Simulation summary

* Sr2Ni3PtSn4 (P-4m2): r2SCAN computed band gap with spin-orbit coupling 0.00 eV
* Sr$_5$ZrTi$_4$O$_{15}$ (R$\bar{3}$m, rhombohedral): HSE06 computed band gap with spin-orbit coupling 3.51 eV [measured: SrTi0.8Zr0.2O3 (alloy, Pm-3m): band gap = 3.19 eV (nanostructure, UV-visible absorption onset)]
* La$_6$Sn$_2$Si (Amm2, orthorhombic): r2SCAN computed band gap with spin-orbit coupling 0.00 eV
* IrP$_4$ (P2$_1$/c, monoclinic): HSE06 computed band gap with spin-orbit coupling 0.00 eV
* UFe3B2 (P6/mmm): r2SCAN computed band gap with spin-orbit coupling 0.00 eV
* LiSn$_2$SeS$_3$ (R$\bar{3}$m, rhombohedral): HSE06 computed band gap with spin-orbit coupling 0.00 eV
* Au$_2$InSb (Pm, monoclinic): HSE06 computed band gap with spin-orbit coupling 0.00 eV
* Ag3Au6In (P21/m): r2SCAN computed band gap with spin-orbit coupling 0.00 eV
* HfSnBi (P4/nmm, tetragonal): r2SCAN+rVV10 computed band gap with spin-orbit coupling 0.00 eV
* ordered Ta$_{2.5}$Nb$_{0.5}$Rh (P$\bar{4}$m2, tetragonal): r2SCAN computed band gap with spin-orbit coupling 0.00 eV
* BaPt$_3$Cu$_2$ (P6/mmm, hexagonal): r2SCAN computed band gap with spin-orbit coupling 0.00 eV
* orthorhombic CaLaAuSi3 (Fmmm): r2SCAN computed band gap with spin-orbit coupling 0.00 eV